Computed values

Crystal & Space group & Case & Theory & Remark & Result & measured \\
\hline
Li4Ba6Sr6Ag2Sc6Hf3O24Te6 & Immm, #71 & N atom occupying an O lattice site (N_{O}) & the study of a defect (r2SCAN, against HSE06's band edges) & - & defect formation energy at mid-gap under the most favorable growth conditions 2.26 eV & - \\
CoNiSi & Pnma, #62 & - & DFT (r2SCAN) & - & modulus of rigidity 107 GPa; E-modulus 278 GPa & - \\
potassium plumbite & P-1, #2 & - & DD-r2SCANH with spin-orbit coupling & - & lowest direct band-to-band transition energy minus band gap in DD-r2SCANH 0.00 eV & - \\
Li2PbTeO6 & Pnn2, #34 & - & r2SCAN+rVV10 & - & density 6.47 g/cm3; energy above the convex hull of competing phases -5 meV/atom; cohesive energy of the solid 4.12 eV per atom & - \\
Hg2Al2S5 & C2, #5 & - & the study of doping limits (r2SCAN, against HSE06's band edges) & - & n-type pinning energy below the CBM 0.35 eV & - \\
TaRuTe4 & Pmn21 & - & DFT (r2SCAN) & - & net magnetization 0.00 μ_B/atom & - \\
TiGe3O8 & C2/m, #12 & - & DFT (r2SCAN) & - & incompressibility 247 GPa & - \\
Ga21Si2As21 & P1, #1 & - & r2SCANh & - & formation energy from the elements -0.43 eV per atom & - \\
Sr2Ca3F10 & R-3m & ion: Mn2+ & a hybrid's calculation of manganese's light (HSE06 ΔSCF on r2SCAN+U's structure, scaled to measurement) & - & Mn²⁺ emission energy 2.46 eV & - \\
YAg3Sc2S6 & P31m & - & DFT (r2SCAN) & - & density 4.45 g/cm3; energy above the convex hull of competing phases 10 meV/atom; cohesive energy of the solid 4.66 eV per atom & - \\
TaRu3(0001) & P-6m2, #187 & - & the study of adsorption in HSE06+D4 (starting from r2SCAN's structures) & - & adsorption energy of hydrogen from HSE06 with the D4 dispersion correction -1.08 eV; energy of adsorption of CO from the D4-corrected HSE06 hybrid functional -2.38 eV; HSE06-D4 adsorption energy of H relative to that of CO 1.30 eV & - \\
Ag2ZnSiO4 & Pc & - & r2SCAN+rVV10 & - & volume per atom 12.8 A^3/atom & volume 12.98 Å³/atom (diffraction) \\
Ti8Mo9Al47 & Pmmm, #47 & - & DFT (r2SCAN) & the magnetic order is undecided & largest site-resolved magnetic moment 0.56 Bohr magnetons; magnetization 0.02 T; Fermi-level spin polarization magnitude 3 %; energy by which FM order is favored over the best competing order 2 meV per magnetic atom & - \\
LiMg2Ni3 & P6_3/mmc, #194 & - & DFT (r2SCAN) & - & formation energy from the elements -0.09 eV per atom & - \\
Al2Ge3O9 & P-1 & carriers: electrons & hybrid DFT (HSE06) & - & smallest HSE06 direct gap between the first and second conduction bands near the band edge (up to 5 eV) 2.58 eV & - \\
PaV2Si2C(001) & P4/mmm, #123 & - & DFT (PBEsol) & - & workfunction 3.16 eV & - \\
Fe12O13 & P1, #1 & - & r2SCAN+U+rVV10 & - & volume per atom 10.4 A^3/atom & - \\
hexagonal vanadium disilicide & - & - & DFT (PBEsol) & - & modulus of rigidity 156 GPa; E-modulus 367 GPa & shear modulus 147.9 GPa (single crystal, Hill average of measured single-crystal elastic constants), Young's modulus 331 GPa \\
Ni5Pt6 & P1, #1 & - & DFT (r2SCAN) & - & volume per atom 13.5 A^3/atom & - \\
Ni4GeAs & Pmn2_1, #31 & - & DFT (r2SCAN) & - & density 8.73 g/cm3; energy above the convex hull of competing phases 56 meV/atom; cohesive energy of the solid 4.44 eV per atom; DOS at the Fermi level 0.55 per eV per atom & - \\
MoNiBi4 & P2_12_12, #18 & - & r2SCAN+rVV10 & - & formation energy from the elements 0.27 eV per atom & - \\
La2NiHfO6(110) & P2_1/c, #14 & - & r2SCAN+U & - & γ_surf 1.38 J/m2 & - \\
MnCu3 & Pm-3m, #221 & - & DFT (r2SCAN) & - & formation energy from the elements 0.01 eV per atom & - \\
Sc4VC4Br & R-3m, #166 & - & DFT (r2SCAN) & - & incompressibility 140 GPa & - \\